DFT results

Experiment gives SiO2 (P3221) a volume of 12.54 Å³/atom (diffraction). monoclinic SiO₂ (C2) was studied in PBEsol, where its volume per atom equals 15.4 Å^3/atom. trigonal GaAl₃N₂P₂ (P3m1) was studied in HSE06, where its volume per atom equals 15.3 Å^3/atom. Within PET-OMat-S (machine-learned potential), trigonal Nb₃V₂CN₄ (P3m1) is found to have a shear modulus (VRH average) of 194.5 GPa, a Young's modulus (Voigt–Reuss–Hill average) of 483.8 GPa, a C11 of 573.6 GPa, a C12 of 166.9 GPa, a C13 of 158.7 GPa and a C33 of 730.4 GPa. Experimentally, unstrained Sn (I41/amd) has a band gap of 0 eV (a metal, no gap). white tin (Sn) (+1.5% [110] uniaxial strain) was studied in HSE06, where its calculated electronic band gap equals 0.00 eV. Within LDA, rhombohedral CsNa₂LaCl₆ (R3) (remark: doubtful) is found to have a reciprocal of the direction-averaged inverse hole effective mass of 2.358 m0. cubic SrCa₃Pt (Pm3̄m) was studied in r2SCAN, where its calculated electronic band gap equals 0.00 eV. tetragonal Rb₂Cd₂F₄BrCl (I4mm) (0.5 GPa) was studied in PBEsol, where its lattice constant a equals 5.955 Å, its lattice parameter c equals 12.94 Å, its mass density equals 4.250 g/cm³, its mean NN distance equals 2.385 Å, its shortest F–neighbor distance in the first coordination shell equals 2.219 Å and its first-shell F bond distance (max.) equals 2.226 Å. tetragonal Nb₃Au₂ (I4/mmm) (+1.5% [100] uniaxial strain) was studied in PET-OMat-S (machine-learned potential), where its lowest zone-center optical phonon frequency (negative if imaginary) equals 80.82 1/cm. Within r2SCAN, cubic Au₃TaTe₄ (P4̄3m) (keeping the Ag₃TaTe₄ lattice) is found to have a mean NN distance of 2.724 Å and an average of the 4 shortest interatomic distances from the Au site of 2.763 Å. In the lab, unstrained LuVO4 (I41/amd) shows a volume of 12.80 Å³/atom (298 K, diffraction). zircon-type LuVO4 (I41/amd) (+1% uniaxial strain along [110]) was studied in PET-MAD-S 1.6 (machine-learned potential), where its volume per atom equals 12.8 Å^3/atom. monoclinic Ga₂AlAsSe₂S (Cm) was studied in PBEsol, where its reciprocal of the direction-averaged inverse hole effective mass equals 0.610 m0, its shear modulus (VRH average) equals 24.81 GPa, its Young's modulus (Voigt–Reuss–Hill average) equals 61.34 GPa, its highest zone-center phonon frequency of the computed cell equals 486.3 1/cm, its excess enthalpy over a mechanical mixture of Cm Ga₂AlAsSe₃ and Cm Ga₂AlAsS₃ equals -6.931 meV/atom and its ν_VRH equals 0.236. rhombohedral SbInSe₃ (R3c) was studied in HSE06, where its CBM effective mass equals 6.38 m0. Within PBEsol+SOC, Heusler MnCo₂Sb (Fm3̄m) is found to have a net spin moment of 1.49 Bohr magnetons per atom. monoclinic MgCd₃HgSeTe₄ (Cm) was studied in vdW-DF-cx, where its excess enthalpy over a mechanical mixture of Imm2 Cd₄HgSeTe₄ and Imm2 Mg₄HgSeTe₄ equals 4.751 meV/atom. cubic FrRbTiCl₆ (F4̄3m) was studied in PET-MAD-S 1.6 (machine-learned potential), where its volume per atom equals 29.4 Å^3/atom. Within PBEsol, orthorhombic Ta₅Ru (Cmmm) (+1.5% [100] uniaxial strain) (remark: without LO-TO splitting) is found to have an ω_max(Γ) of 200 1/cm.